TASK predicts that AlB2N2P (P3m1) (remark: doubtful: the k-mesh, or the interpolation on it, may be too coarse) has a D(E) averaged from about 0.4 eV below to about 0.4 eV above EF of 0.055 states/eV per atom.

hybrid DFT (HSE06) predicts that a neutral Hf vacancy (site 2 of 2) in Hf4VC5 (R-3m) (30-atom cell) has a D(E) averaged from about 0.4 eV below to about 0.4 eV above EF of 0.185 states/eV per atom.

HSEsol+SOC predicts that the (110) surface of ScZrZn2 (P4/mmm) (11.5 Å film) has a vacuum work function of 3.98 eV.

DFT (PBEsol) predicts that Cu2GeMgSe4(100) (I-42m) (film thickness 11.4 Å) has a valence band maximum below the vacuum level of 5.70 eV.

rSCAN gives Ba3P2S8 (P-3m1) a median of the energy distribution of optical transitions of 6.939 eV.

rMS-RPBEl predicts that the V-Al compound V15Al (Pm-3m) has a D(E) averaged from about 0.4 eV below to about 0.4 eV above EF of 1.424 states/eV per atom.

r2SCAN+rVV10 gives scandium indium telluride (ScInTe3) (Cmc21) a calculated Eg of 0.75 eV.

SevenNet-l3i5 (machine-learned potential) gives the (110) face of Ba-Rh compound Ba3Rh (Cmcm) (film thickness 12.2 Å) a surface energy of 0.25 J/m^2.

hybrid DFT (HSE06) predicts that lithium barium indium chloride (LiBaInCl6) (P312) has a calculated largest Eg near the Fermi energy of 5.174 eV and a calculated energy gap between occupied and unoccupied states of 5.174 eV.

HLE16 predicts that Sc replacing Y (next to 6 N and 2 O) in N2OTaY (Pmc21) (substitution level 1/8) has a calculated largest Eg near the Fermi energy of 1.515 eV and a calculated energy gap between occupied and unoccupied states of 1.515 eV. Measurements on undoped N2OTaY (alloy, Pnma) find a band gap of 2.1 eV (diffuse reflectance).

vdW-DF2 gives the Al-Co-Ni compound Al12Co2Ni (C2/m) (remark: doubtful: it includes the strain energy of another functional's geometry) a mixing energy relative to Al4Co and Al4Ni in the Cmmm structure of 20.94 meV atom⁻¹.

r2SCAN-L predicts that Cd3Hg2ZnS6 (P3m1) has a calculated largest Eg near the Fermi energy of 0.559 eV and a calculated energy gap between occupied and unoccupied states of 0.559 eV.

DFT (PBEsol) predicts that Ag2CdGeSe2Te2 (Fmm2) has a Voigt–Reuss–Hill shear modulus of 14.16 GPa, an E_VRH of 38.87 GPa, a Hill-averaged Poisson ratio of 0.372, a polycrystalline longitudinal sound velocity of 3.416 km/s, a polycrystalline transverse sound velocity of 1.542 km/s and an elastic-constant Debye temperature TD of 169.8 K.

hybrid DFT (HSE06) gives Au substituting for Pd (next to 3 Ga, 4 Pd, 3 Sc and 1 Zr) in ScZrPd4Ga2 (P-6m2) (1 in 16) a D(E) averaged from about 0.4 eV below to about 0.4 eV above EF of 0.455 states/eV per atom.

PET-OMat-S (machine-learned potential) gives the (100) face of Sr-Zn-In-Ga compound SrZn2InGa (I4mm) (film thickness 8.8 Å) a surface energy of 0.67 J/m^2.

HLE16 gives the (001) face of lead telluride (PbTe2) (Pa-3) (film thickness 7.6 Å) a valence band maximum below the vacuum level of 5.53 eV.

MS-B86bl predicts that Re substituting for Mn in Hf2MnB2 (P4/mbm) (1 in 6) has a D(E) averaged from about 0.4 eV below to about 0.4 eV above EF of 0.360 states/eV per atom.

BEEF-vdW gives the (110) face of rhodium zinc germanide (Rh2ZnGe) (P4/mmm) (film thickness 6.4 Å) a vacuum work function of 4.82 eV.

hybrid DFT (HSE06) gives the Mg-Ga compound MgGa3 (Pm-3m) a D(E) averaged from about 0.2 eV below to about 0.2 eV above EF of 0.308 states/eV per atom and an average vF of 14.22 10⁵ m/s.

DFT (PBEsol) predicts that the neutral Ag vacancy (next to 8 Ag and 4 Au) in Au-Ag compound AuAg2 (I41/amd) (simulation box of 24 atoms) (remark: doubtful: it relaxed to a cell whose proportions differ from the given one's by over 8%) has a D(E) averaged from about 0.4 eV below to about 0.4 eV above EF of 0.308 states/eV per atom.

PET-OMat-S (machine-learned potential) gives the (10-10) face of Mg-Bi compound Mg5Bi (P-62m) (film thickness 4.8 Å) a surface energy of 0.63 J/m^2.

PET-OMat-S (machine-learned potential) predicts that Ir2ZnAl (Fm-3m) has a mean atomic volume of 13.8 A^3/atom.

DFT (PBEsol) gives a neutral Si interstitial in lanthanum platinum silicide (La3Pt2Si4) (C2/m) (27-atom cell, chemical potentials of the pure elements) a defect formation enthalpy ΔHf of 1.13 eV.

BEEF-vdW gives P replacing Se (site 2 of 3) in Mg2Pb5S4Se3 (Cm) (substitution level 1/9) (remark: doubtful: it includes the strain energy of another functional's geometry) a substitutional energy of 2.03 eV.